Simulation summary

Crystal; Symmetry; Case; Method; Formation energy [eV/atom]; lab value
rhombohedral Fe₇V₆; R3̄m, no. 166; -; DFT-r2SCAN; 0.01; -
rhombohedral Cd₅Bi₃O₁₂; R3̄, no. 148; -; DFT-r2SCAN; -1.07; -
mullite-type Mn₂SmO₅; -; -; r2SCAN+U; -2.65; -
Sn16O31Te; Fmm2; no spin; r2SCANh; -1.69; -
Ba2NiScAsO3; P4/nmm; -; DFT-r2SCAN; -2.56; -
hexagonal Ta₉Co₂S₆; P6̄2m, no. 189; -; DFT-r2SCAN; -0.83; -
monoclinic Bi₄Te₅Se; C2/m, no. 12; -; r2SCAN+rVV10; -0.21; -
rock-salt gallium mononitride; -; non-spin-polarized; DFT-r2SCAN; -0.18; GaN (P63mc): formation enthalpy -130 kJ/mol, or -0.67 eV per atom (a quantity whose measured values have been debated)